Simulation summary

With PET-MAD-S 1.6+D3(BJ) (machine-learned potential), we obtain for BiSb in R3m an atomic volume of 33.3 Å³/atom. With HSE06@PBE, we obtain for the (11-20) surface of ZnSiN2 in P3m1 (4.6 Å film) a calculated E_gap of 2.46 eV. Calculations on the (010) surface of ZrTiSi2 in Pmc21 (15.5 Å film) with GGA-PBE yield a calculated E_gap of 0.00 eV. Calculations on a neutral missing Se atom (VSe) in a sheet of tungsten(IV) selenide (WSe2) (36-atom cell, W-rich) with GGA-PBEsol yield a formation enthalpy of 1.94 eV. Calculations on the (110) surface of Ba2Te3 in I41md (9.4 Å film) with rSCAN (remark: doubtful: it includes the strain energy of another functional's geometry) yield a surface energy γ of 0.37 J m⁻². Calculations on a KRbCl2(11-20) slab in No. 166 (4.5 Å film) with PBE0@PBE yield a calculated minimum direct band gap of 6.525 eV. Calculations on a sheet of Si3H in P-3m1 (1 layer) with LDA yield a directionally averaged hole effective mass (harmonic mean) of 0.216 mₑ. With PET-OMat-S (machine-learned potential), we obtain for a neutral Se vacancy (next to 2 Sn and 1 Zr) in ZrSnSe4 in Imma (24-atom cell, from the pure elements) a formation enthalpy of 0.71 eV. Calculations on an I-on-Te substitution (ITe) (site 1 of 2) in Pt3Se4Te2 in No. 156 (1 in 8) with PBE+D3(BJ) yield an a-axis lattice constant of 3.878 angstrom, a c-axis lattice parameter of 14.67 angstrom, a doped-site bond distance d_avg, averaged over the 3 nearest neighbours of 2.720 angstrom and a ΔV/V (per-atom volumes) of 0.584 %. Calculations on a (100) slab of costibite (cobalt sulfoantimonide) (7.2 Å film) with GGA-PBEsol yield an electronic density of states near the Fermi level (within about 0.2 eV) of 0.745 states/eV per atom. With HSE03, we obtain for Mg2GeSiN4 in Pc a calculated widest gap in the density of states around EF of 4.629 eV and a calculated energy of the lowest unoccupied state relative to the highest occupied state of 4.629 eV. Calculations on a freestanding sheet of α-germanium(II) sulfide (1 layer) with HSE06@PBE yield an E_vac − E_CBM of 3.05 eV. Experiment gives GeS (Pnma) an electron affinity of 4.11 eV (photoemission ionisation energy minus band gap). With GGA-PBE, we obtain for Sr6N2BiSb in No. 225 a polycrystalline shear wave velocity of 2.703 km s⁻¹ and a θD from the mean sound velocity of 289.3 K. With r2SCAN+D3(BJ), we obtain for a sheet of WMoTe4 in Cm (4 layers) (remark: doubtful) an E_vac − E_CBM of 3.95 eV. Calculations on a neutral missing Ti atom (VTi) (site 2 of 3) in Ti3SrBa2O9 in No. 99 (30-atom cell) with GGA-PBE (remark: doubtful: the moment doesn't fit the electron count, so bands are partly filled on this k-mesh) yield a calculated widest gap in the density of states around EF of 1.899 eV and a calculated energy of the lowest unoccupied state relative to the highest occupied state of 0.000 eV. With PET-OMat-S (machine-learned potential), we obtain for a ZrHfN2(11-20) slab in No. 187 (4.7 Å film) a surface energy γ of 2.00 J m⁻². With r2SCAN+SOC, we obtain for a Bi-on-Si substitution (BiSi) (site 1 of 2) in NbTaSi2C4 in No. 156 (1 in 8) an electronic density of states near the Fermi level (within about 0.4 eV) of 0.334 states/eV per atom. Calculations on a freestanding sheet of Sb4S3Te3 with GGA-PBE yield a calculated widest gap in the density of states around EF of 0.837 eV and a calculated energy of the lowest unoccupied state relative to the highest occupied state of 0.837 eV. With GGA-PBEsol, we obtain for a Mn-on-Li substitution (MnLi) (site 1 of 2) in Li4Nb3Ti in No. 166 (under -1% of biaxial strain in the (111) plane, 1 in 16) an electronic density of states near the Fermi level (within about 0.4 eV) of 0.630 states/eV per atom. With HSE06@PBE, we obtain for the (11-20) surface of CdSnMoO6 in P312 (10.7 Å film) an E_vac − E_CBM of 4.97 eV. Calculations on the (100) surface of HfCoNiSi2 in I-4m2 (5.5 Å film) with LDA (remark: doubtful) yield a workfunction of 4.61 eV. With GGA-PBE, we obtain for neutral Al on the Ru site (AlRu) in CsCl-type ruthenium monoaluminide (32-atom cell) an electronic density of states near the Fermi level (within about 0.4 eV) of 0.651 states/eV per atom. Calculations on a cubic zirconium(III) nitride(001) slab (4.6 Å film) with PW91 yield a calculated E_gap of 0.00 eV. In the lab, bulk ZrN (NaCl type, Fm-3m) shows a band gap of 0 eV (a metal, no gap). With GGA-PBE, we obtain for AlGaInP3 in No. 8 an a-axis lattice constant of 13.25 angstrom, a lattice parameter b of 3.991 angstrom and a c-axis lattice parameter of 5.658 angstrom. Calculations on a freestanding sheet of Pt4Se7Te with GGA-PBE (remark: doubtful) yield an ionization energy of 5.04 eV. Calculations on a neutral N vacancy (site 4 of 4) in GaAl5N6 in R3 (48-atom cell) with GGA-PBE yield a mean radial displacement of the defect's first coordination shell (positive outward) of -0.032 angstrom and a maximum change in position of a host atom of 0.075 angstrom. With GGA-PBEsol, we obtain for the (001) surface of Mg in Fm-3m (6.8 Å film) an electronic density of states near the Fermi level (within about 0.2 eV) of 0.628 states/eV per atom. Calculations on a (0001) slab of heazlewoodite (nickel subsulphide) (9.3 Å film) with GGA-PBEsol yield an average nearest-neighbor distance of 2.193 angstrom, a film thickness (nucleus to nucleus) of 8.200 angstrom and a minimum nearest-neighbour distance of 2.152 angstrom. With LDA, we obtain for KLaTi2O6 in P4/mmm an a-axis lattice constant of 3.849 angstrom and a c-axis lattice parameter of 7.742 angstrom. With EAM (force field), we obtain for Cu3Au-type AuAg3 a shear modulus (VRH average) of 34.29 GPa, an aggregate Young's modulus Y (VRH) of 93.40 GPa and an enthalpy of mixing ΔH_mix with respect to pure Fm-3m silver and Fm-3m gold of 10.36 meV per atom. Calculations on the (110) surface of KF in Fm-3m (15.0 Å film) with r2SCAN+D3(BJ)-ATM yield a surface energy γ of 0.55 J m⁻². Calculations on an Al6WTi(010) slab in No. 12 (9.5 Å film) with MACE-MPA-0 (machine-learned potential) yield a surface energy γ of 1.82 J m⁻².